Computed values

crystal & symmetry & case & method & remark & result & lab value \\
\hline
Al1 Ta1 W1 & P-6m2, No. 187 & - & MACE-MPA-0 (machine-learned potential) & - & minimum optical phonon frequency ω$_{min}$ at the Γ point (imaginary modes negative) -121.8 1/cm & - \\
ordered Cd$_{0.75}$Zn$_{0.25}$S$_{0.75}$Se$_{0.25}$ & R3m, No. 160 & +2.4% biaxial strain in (10-10), no Poisson relaxation & PET-OMat-S+D3(BJ) (machine-learned potential) & - & minimum optical phonon frequency ω$_{min}$ at the Γ point (imaginary modes negative) 51.22 1/cm & - \\
Al1 As1 Ni2 & Pmc2$_{1}$, No. 26 & biaxial ε$_{∥}$ = +3%, (100) plane & PW91 & - & density of states N(E) averaged over approximately E$_{F}$ ± 0.2 eV 0.413 states/eV per atom; strain energy per atom 10.22 meV per atom; mean in-plane stress σ$_{∥}$ (positive = tensile) 3.810 GPa & - \\
La1 Mn2 O6 Sc1 & P-3m1, No. 164 & using the LuScMn$_{2}$O$_{6}$ cell parameters & LAK & - & density of states N(E) averaged over approximately E$_{F}$ ± 0.2 eV 0.043 states/eV per atom; spin polarization around the Fermi energy 100 %; largest local spin magnetic moment μ$_{spin}$ 3.705 Bohr magnetons & - \\
ordered Mg$_{0.75}$Zn$_{0.25}$O & Pm-3m, No. 221 & pressure: 20 GPa & DFT-r2SCAN & without LO-TO splitting & highest-frequency Γ mode without LO–TO splitting 608 1/cm & - \\
ordered Mg$_{0.5}$Cd$_{0.5}$SnO$_{3}$ & R3, No. 146 & - & DFT-HSE06 & - & theoretical band gap E$_{g}$ 3.22 eV & - \\
A15 Nb3Ga & Pm-3n & - & PET-MAD-S 1.6 (machine-learned potential) & - & volume 17.4 Å³ per atom & volume 17.21 Å³/atom (diffraction) \\
ordered Ba$_{0.5}$Sr$_{0.5}$TiO$_{3}$ & I4mm, No. 107 & - & DFT-PBEsol & - & volume 12.3 Å³ per atom & - \\
Al1 Cu1 I4 & - & two-dimensional (2D) nanosheet, isotropic in-plane strain of +1% & HSE03 & - & IP 5.65 eV & - \\
N7 Sc6 Y1 & C2/m, No. 12 & +2% biaxial strain in (010), no Poisson relaxation & DFT-PBEsol & - & strain energy per atom 13.77 meV per atom; mean in-plane stress σ$_{∥}$ (positive = tensile) 9.325 GPa & - \\
ordered BaZr$_{0.5}$Ti$_{0.5}$O$_{3}$ & P4/mmm, No. 123 & pressure: 8 GPa & rigid-ion Morse (force field) & - & volume 13.3 Å³ per atom & - \\
Co1 Fe1 Mn1 Ni1 & P2/m, No. 10 & biaxial ε$_{∥}$ = -0.75%, (001) plane & DFT-PBE & - & volume 10.9 Å³ per atom & - \\
Ta3Mo5 & Pmmm & +1.5% biaxial strain in the (010) plane & DFT-r2SCAN & - & density of states N(E) averaged over approximately E$_{F}$ ± 0.2 eV 0.557 states/eV per atom; strain energy per atom 7.799 meV per atom; mean in-plane stress σ$_{∥}$ (positive = tensile) 5.171 GPa & - \\
Ga2 Ta3 & P4/mbm, No. 127 & - & RPBE & - & density of states N(E) averaged over approximately E$_{F}$ ± 0.2 eV 0.320 states/eV per atom & - \\
Si4 Ta1 V1 & P2, No. 3 & - & DFT (LDA) & - & shortest Si–neighbor distance in the first coordination shell 2.436 Å; d$_{max}$ from Si to its first coordination shell 3.211 Å & - \\
zircon-type ScPO$_{4}$ & I4$_{1}$/amd, No. 141 & - & DFT (LDA) & - & volume 10.1 Å³ per atom & volume 10.50 Å³/atom (diffraction) \\
Mo1 O8 V3 & C2/m, No. 12 & - & DFT (LDA) & - & density of states N(E) averaged over approximately E$_{F}$ ± 0.4 eV 0.671 states/eV per atom; spin polarization around the Fermi energy 39.74 %; largest local spin magnetic moment μ$_{spin}$ 1.159 Bohr magnetons & - \\
Al6 Se7 & P2$_{1}$/m, No. 11 & - & DFT-PBE & - & volume 21.7 Å³ per atom & - \\
La2 Mn1 O6 Ti1 & P4/mmm, No. 123 & - & DFT-r2SCAN & - & density of states N(E) averaged over approximately E$_{F}$ ± 0.2 eV 0.296 states/eV per atom; spin polarization around the Fermi energy -23.39 %; largest local spin magnetic moment μ$_{spin}$ 3.799 Bohr magnetons & - \\
beta-Zr$_{2}$N$_{2}$S & - & [1-100]–[11-20] shear strain: +2.25% & DFT (LDA) & - & ⟨d$_{NN}$⟩ 2.232 Å; shortest N–neighbor distance in the first coordination shell 2.101 Å; d$_{max}$ from N to its first coordination shell 2.161 Å & - \\
Nb1 S2 & - & two-dimensional (2D) nanosheet, isotropic in-plane strain of +3% & DFT-PBEsol & - & DOS(E$_{F}$) 1.020 states/eV per atom; strain energy per atom 24.59 meV per atom; average in-plane stress (tensile positive) 4.054 N/m & - \\
TiTa2Al9 & Fmmm & +0.5% biaxial strain in the (001) plane & EAM (force field) & - & volume 17.4 Å³ per atom & - \\
Ca1 Co5 Hf1 Ni5 & Cmm2, No. 35 & - & DFT (LDA) & - & d$_{max}$ from Hf to its first coordination shell 3.068 Å & - \\
Ag1 Al1 Te2 & P-3m1, No. 164 & +3% biaxial strain in (0001), no Poisson relaxation & DFT-PBEsol & doubtful & density of states N(E) averaged over approximately E$_{F}$ ± 0.2 eV 0.168 states/eV per atom & - \\